When GdCu (Pm-3m) is measured, a = 3.518 Å (polycrystal, 295 K, powder X-ray diffraction). According to GGA-PBEsol, B2 GdCu has a mass density of 8.947 g/cm3, a mean distance to the closest neighbouring atom of 2.986 Å, an a-axis length of 3.448 Å and an average distance from the Cu site to its 8 nearest neighbors of 2.986 Å.
At the GGA-PBEsol level, HfSi₃C₂Ge₂ (#8) shows a mass density of 6.182 g/cm3, a mean distance to the closest neighbouring atom of 2.068 Å, an a-axis length of 10.06 Å, a unit-cell parameter b of 3.042 Å, a c-axis length of 7.689 Å and a lattice parameter β (conventional cell) of 99.64 °.
According to GGA-PBEsol, Pt₄GeSi₃ (#160) has a mass density of 12.96 g/cm3, a mean distance to the closest neighbouring atom of 2.492 Å, an a-axis length of 6.957 Å, a c-axis length of 8.593 Å and an average distance from the Pt site to its 13 nearest neighbors of 2.938 Å.
At the GGA-PBEsol level, TaNbN2 (Imm2) shows a mass density of 11.78 g/cm3 and a mean distance to the closest neighbouring atom of 2.214 Å.
According to r²SCAN, TaNbCN (#156) has a mass density of 11.01 g/cm3, a mean distance to the closest neighbouring atom of 2.241 Å, an a-axis length of 3.019 Å, a c-axis length of 17.19 Å and an average distance from the Nb site to its 6 nearest neighbors of 2.261 Å.
According to GGA-PBEsol, In₅GaNAs₅ (#8) has a mass density of 5.780 g/cm3, a mean distance to the closest neighbouring atom of 2.420 Å, an a-axis length of 15.29 Å, a unit-cell parameter b of 4.135 Å, a c-axis length of 9.739 Å and a lattice parameter β (conventional cell) of 105.5 °.
According to GGA-PBEsol, LaNi₄Zn (#187) has a mass density of 8.509 g/cm3, a mean distance to the closest neighbouring atom of 2.504 Å, an a-axis length of 5.040 Å, a c-axis length of 3.895 Å and an average distance from the Zn site to its 6 nearest neighbors of 2.445 Å.
At the GGA-PBE level, Cu₂ScGaO₄ (#149) shows a mass density of 5.197 g/cm3, a mean distance to the closest neighbouring atom of 1.910 Å, an a-axis length of 5.423 Å and a c-axis length of 11.51 Å.
According to GGA-PBE, AuGaSSe (#160) has a mass density of 8.130 g/cm3, a mean distance to the closest neighbouring atom of 2.642 Å, an a-axis length of 3.779 Å, a c-axis length of 18.71 Å and an average distance from the Ga site to its 6 nearest neighbors of 2.635 Å.
When unstrained ZnTe (F-43m) is measured, the density is 5.636 g/cm³ (300 K). At the GGA-PBEsol level, ZnTe (F-43m) (+1% biaxial strain in the (001) plane) shows a mass density of 5.699 g/cm3, a mean distance to the closest neighbouring atom of 2.634 Å, a shortest Te–neighbor distance in the first coordination shell of 2.634 Å, a distance from Te to its farthest first-shell neighbor of 2.634 Å and a (001) out-of-plane strain of -1.149 %.
At the r²SCAN level, Hg₂Mg₄Se₅Te (#156) shows a mass density of 4.987 g/cm3, a mean distance to the closest neighbouring atom of 2.619 Å, an a-axis length of 4.325 Å, a c-axis length of 20.99 Å and an average distance from the Mg site to its 4 nearest neighbors of 2.611 Å.
Measurements on ZnSiP2 (I-42d) find a density of 3.39 g/cm³ (X-ray) and a = 5.4, c = 10.441 Å (chalcopyrite, 298 K). According to GGA-PBEsol, chalcopyrite-type ZnSiP₂ has a mass density of 3.444 g/cm3, a mean distance to the closest neighbouring atom of 2.278 Å, an a-axis length of 5.356 Å, a c-axis length of 10.45 Å and an average distance from the P site to its 4 nearest neighbors of 2.301 Å.
According to GGA-PBEsol, MgPbCSe (#160) has a mass density of 5.904 g/cm3, a mean distance to the closest neighbouring atom of 2.319 Å, an a-axis length of 3.916 Å, a c-axis length of 20.49 Å and a mean distance between the Pb site and its first-shell neighbors of 2.128 Å.
At the rev-vdW-DF2 level, Mo₄SeTe₇ (#156) shows a mass density of 7.597 g/cm3, a mean distance to the closest neighbouring atom of 2.702 Å, an a-axis length of 3.505 Å, a c-axis length of 27.86 Å and an average distance from the Mo site to its 6 nearest neighbors of 2.708 Å.
At the GGA-PBEsol level, In3GaSbAs3 (Pmm2) shows a mass density of 5.579 g/cm3, a mean distance to the closest neighbouring atom of 2.610 Å, an a-axis length of 4.305 Å, a unit-cell parameter b of 4.312 Å, a c-axis length of 12.20 Å and an average distance from the Sb site to its 4 nearest neighbors of 2.770 Å.
At the GGA-PBEsol level, Sn₆S₅Se (#164) shows a mass density of 5.464 g/cm3, a mean distance to the closest neighbouring atom of 2.882 Å, an a-axis length of 4.087 Å, a c-axis length of 19.99 Å and an average distance from the Sn site to its 6 nearest neighbors of 2.889 Å.
At the GGA-PBEsol level, SiSn (#8) shows a mass density of 4.559 g/cm3, a mean distance to the closest neighbouring atom of 2.480 Å, an a-axis length of 14.04 Å, a unit-cell parameter b of 4.214 Å, a c-axis length of 7.337 Å and a lattice parameter β (conventional cell) of 99.85 °.
According to GGA-PBEsol, Hf3GeO8 (R-3) has a mass density of 9.622 g/cm3, a mean distance to the closest neighbouring atom of 1.966 Å, an a-axis length of 7.001 Å, a c-axis length of 8.979 Å and an average distance from the Hf site to its 6 nearest neighbors of 2.103 Å.
According to GGA-PBEsol, Ca3Pb3Nb4S16 (C2/m) has a mass density of 4.027 g/cm3, a mean distance to the closest neighbouring atom of 2.379 Å, an a-axis length of 16.83 Å, a unit-cell parameter b of 6.860 Å, a c-axis length of 12.69 Å and a lattice parameter β (conventional cell) of 113.7 °.
According to GGA-PBEsol, BaRu2P2 (I4/mmm) has a mass density of 6.929 g/cm3, a mean distance to the closest neighbouring atom of 2.522 Å, an a-axis length of 4.015 Å, a c-axis length of 11.94 Å and an average distance from the Ru site to its 4 nearest neighbors of 2.306 Å.
As measured, CoPt (P4/mmm) has a density of 15.7 g/cm³ (permanent-magnet alloy, 76.7 wt% Pt). At the GGA-PBEsol level, L11 CoPt (spins antiparallel between neighbouring (112̄0) planes) shows a mass density of 16.25 g/cm3 and a mean distance to the closest neighbouring atom of 2.607 Å.
According to r²SCAN, IrNi₃Si₈ (#123) has a mass density of 6.069 g/cm3, a mean distance to the closest neighbouring atom of 2.343 Å, an a-axis length of 3.868 Å, a c-axis length of 10.84 Å and an average distance from the Ir site to its 8 nearest neighbors of 2.436 Å.
At the GGA-PBEsol level, La3ScO6 (R3) shows a mass density of 6.031 g/cm3, a mean distance to the closest neighbouring atom of 2.206 Å, an a-axis length of 5.977 Å, a c-axis length of 14.89 Å and an average distance from the La site to its 6 nearest neighbors of 2.427 Å.
According to GGA-PBE, MgAgCd₂ (#225) has a mass density of 7.343 g/cm3, a mean distance to the closest neighbouring atom of 2.971 Å, an a-axis length of 6.861 Å and an average distance from the Mg site to its 8 nearest neighbors of 2.971 Å.